Computed values

With DFT-r2SCAN, we obtain for ZrCr2MnO8 (No. 8) (on the lattice of TiCr2MnO8) a max. atomic spin moment m_s of 2.457 μB.

With HSE06+D3(BJ), we obtain for HfZrVSe6 (No. 146) a max. atomic spin moment m_s of 1.233 μB.

Calculations on iridium(IV) fluoride (No. 43) (at 2.5 GPa) with DFT-PBEsol (remark: doubtful: differences from other cells or methods may come from unequal k-meshes, smearings or other settings) yield a max. atomic spin moment m_s of 0.439 μB.

Calculations on UCu2P2O10 (No. 12) with PBEsol+SOC yield a max. atomic spin moment m_s of 0.600 μB and a magnitude of the largest atomic orbital magnetic moment of 0.050 μB.

Calculations on uranous-uranic oxide (No. 65) (+2.25% biaxial strain in the (010) plane, other dimensions held) with DFT-PBEsol yield a max. atomic spin moment m_s of 0.657 μB, an E_strain of 19.63 meV/atom and an average in-plane stress (tensile positive) of 8.736 GPa.

With PBEsol+D4, we obtain for CmS2 (No. 11) (+1.6% uniaxial strain along [001]) a max. atomic spin moment m_s of 6.507 μB, an E_strain of 2.107 meV/atom and an applied uniaxial stress (σ > 0 for tension) of 2.285 GPa.

With DFT-HSE06, we obtain for TlNiAlF6 (No. 149) a max. atomic spin moment m_s of 1.795 μB.

Calculations on β-chromium orthophosphate (No. 63) (spins alternating (001) planes) with WC yield a max. atomic spin moment m_s of 2.305 μB. When CrPO4 (Cmcm) is measured, the ordered moment is 2.55 μB (for Cr, give or take 0.1, at 5 K, by neutron diffraction, on a powder).